Computed values

Compound & Space group & Theory & Remark & Result & expt. \\
\hline
(101)-oriented monoclinic Ti$_{3}$HfC$_{3}$N surface & Pm, monoclinic & DFT (r2SCAN) & on the HfTi3C2N2 side of (101), with the saddle 0.14 eV below the gas & E$_{a}$(NH$_{3}$(g) dissociative adsorption, r2SCAN) 0.00 eV & - \\
triclinic Bi$_{16}$Ge$_{3}$Si$_{9}$O$_{49}$ & P1, triclinic & derived from HSE06, and from the study of self-trapping (r2SCAN, with the carrier's self-interaction removed), with any spin-orbit correction & - & computed band gap (including any spin-orbit correction) minus the self-trapped hole level depth 1.40 eV & - \\
(010)-oriented triclinic Ga$_{15}$V$_{47}$TiBC$_{16}$ surface & P1, triclinic & DFT (r2SCAN) & - & surface energy γ 2.52 J/m2 & - \\
HfGaAl2 & P4/mmm & DFT (r2SCAN) & - & atomic volume 16.6 Å³ per atom & - \\
tetragonal Ga$_{3}$NiYCa & I$\bar{4}$m2, tetragonal & DFT (PBEsol) & - & bulk modulus 69 GPa & - \\
tetragonal PdRb$_{2}$H$_{4}$ & P4$_{2}$/mnm, tetragonal & DFT (r2SCAN) & - & magnetic moment 0.00 μB/atom & - \\
BiCuSI2 & P3m1 & r2SCAN+rVV10 & - & ρ 6.11 g/cm³; energy above the lowest-energy combination of other phases 49 meV per atom; E$_{coh}$ 2.91 eV/atom & - \\
trigonal Bi$_{2}$Sr$_{9}$Te$_{6}$ & P$\bar{3}$1m, trigonal & hybrid DFT (HSE06) & - & computed minimum direct band gap 1.33 eV; computed electronic band gap E$_{g}$ with SOC included 0.64 eV & - \\
(110)-oriented cubic Ni$_{3}$Ce$_{3}$Sb$_{4}$ surface & I$\bar{4}$3d, cubic & DFT (r2SCAN) & on (110), with the saddle 0.12 eV below the gas & E$_{a}$(NH$_{3}$(g) dissociative adsorption, r2SCAN) 0.00 eV & - \\
tetragonal Sr$_{4}$As$_{2}$O & I4/mmm, tetragonal & QSGW with the vertex & - & QP energy gap at the vertex-corrected QSGW level 2.65 eV; minimum direct band gap from QSGW with vertex corrections 2.67 eV & - \\
(100)-oriented cubic AlTb$_{3}$Br$_{3}$ surface & Pm$\bar{3}$m, cubic & DFT (r2SCAN) & on the Tb2AlBr side of (100), nearest to Al and Tb & E$_{a}$(H$_{2}$(g) dissociative adsorption, r2SCAN) 0.18 eV; energy barrier for H$_{2}$ dissociation from the molecularly adsorbed state (r²SCAN) 0.49 eV; DFT-r2SCAN transition-state energy for bond cleavage in H$_{2}$ 0.18 eV & - \\
tetragonal HfMg$_{2}$Te$_{4}$ & P4$_{1}$22, tetragonal & r2SCAN+rVV10 & - & E$_{form}$ -0.94 eV/atom & - \\
Mn7VSi16O40 & P1 & r2SCAN+U & - & E$_{form}$ -2.79 eV/atom & - \\
rhombohedral Al$_{2}$Bi$_{2}$Sr$_{3}$O$_{3}$ & R32, rhombohedral & DFT (r2SCAN) & - & bulk modulus 47 GPa & - \\
monoclinic ZrThO$_{4}$ & P2/c, monoclinic & HSEsol & - & computed E$_{g}$ 6.02 eV & - \\
tetragonal GaAsS4 & I-4 & r2SCAN+rVV10 & - & computed E$_{g}$ 1.96 eV & - \\
monoclinic SnSi$_{2}$O$_{6}$ & C2, monoclinic & DFT (r2SCAN) & - & electron self-trapping energy 0.35 eV; separation between the self-trapped electron level and the bottom of the conduction band 1.70 eV; electron self-trapping energy at a metal or metalloid site 0.35 eV & - \\
tetragonal PdV$_{3}$ & P4/nmm, tetragonal & DFT (r2SCAN) & - & atomic volume 13.9 Å³ per atom & PdV3 (Pm-3n): volume 13.96 Å³/atom (diffraction) \\
tetragonal Al$_{4}$CuNa$_{2}$Si$_{2}$ & I4/mmm, tetragonal & DFT (r2SCAN) & - & magnetic moment 0.00 μB/atom & - \\
orthorhombic ZnK2S2 & Ibam & derived from HSE06, and from the study of self-trapping (r2SCAN, with the carrier's self-interaction removed), with any spin-orbit correction & - & computed band gap (including any spin-orbit correction) minus the self-trapped hole level depth 2.77 eV & - \\
orthorhombic TiHf$_{3}$O$_{2}$N$_{4}$ & Ibca, orthorhombic & DFT (r2SCAN) & - & elastic shear modulus 111 GPa; tensile modulus 285 GPa & - \\
tetragonal Ac$_{4}$SbAs$_{2}$N & I$\bar{4}$2d, tetragonal & DFT (r2SCAN) & - & bulk modulus 57 GPa & - \\
hexagonal AlCu$_{3}$LiSbO$_{6}$ & P6$_{3}$22, hexagonal & DFT (r2SCAN) & - & atomic volume 11.0 Å³ per atom & - \\
triclinic Sr$_{2}$B$_{2}$O$_{5}$ & P$\bar{1}$, triclinic & DFT (r2SCAN) & - & computed minimum direct band gap 4.77 eV & - \\
triclinic Zn$_{16}$Ge$_{15}$BiSb$_{31}$Se & P1, triclinic & HSEsol & - & E$_{form}$ -0.05 eV/atom & - \\
monoclinic Mg$_{11}$GdSi$_{12}$O$_{35}$N & Pm, monoclinic & DFT (r2SCAN) & the magnetic order is undecided & magnetic moment 0.12 μB/atom & - \\
(001)-oriented tetragonal Al$_{2}$PtRu$_{3}$Zr$_{2}$Ba surface & P4/nmm, tetragonal & DFT (r2SCAN) & - & E$_{vac}$ − E$_{F}$ 2.16 eV & - \\
tetragonal Ni$_{11}$Ge$_{3}$S$_{2}$ & I4/mmm, tetragonal & r2SCAN+rVV10 & the magnetic order is undecided & maximum local magnetic moment 0.24 Bohr magnetons; magnetisation μ$_{0M}$ 0.00 T; magnitude of the spin polarisation of the Fermi-level density of states 0.00 %; min(E$_{non}$-FM) − E$_{FM}$ -1.5 meV per magnetic atom & - \\
(013)-oriented orthorhombic RhPd$_{2}$Te$_{3}$ surface & Pnma, orthorhombic & DFT (r2SCAN) & - & E$_{vac}$ − E$_{F}$ 4.93 eV & - \\
hexagonal SnRhY & P$\bar{6}$2m, hexagonal & DFT (r2SCAN) & - & ρ 8.21 g/cm³; energy above the lowest-energy combination of other phases -52 meV per atom; E$_{coh}$ 5.23 eV/atom; Fermi-level density of states 0.59 per eV per atom & - \\
GaRh12Sb11Se12 & P3 & r2SCAN+rVV10 & - & atomic volume 19.7 Å³ per atom & - \\
(001)-oriented orthorhombic ZrPbO$_{3}$ surface & Pbam, orthorhombic & DFT (r2SCAN) & - & VBM depth below vacuum 5.51 eV & - \\